First-principles data

- zincblende CdS [F-43m, cubic]: LAK bulk modulus 58 GPa; vs experimental value: CdS (P63mc): bulk modulus = 64.3 GPa
- AuGa2 [Fm-3m]: revPBE+D3 bulk modulus 86 GPa
- rhombohedral Bi2Se3: vdW-DF2, Reuss's bound, as under hydrostatic pressure bulk modulus 23 GPa; vs experimental value: bulk modulus = 32.9 GPa (powder, equation-of-state fit)
- Cl4CuRb2 [Cmce, orthorhombic]: r²SCAN+D3 bulk modulus 20 GPa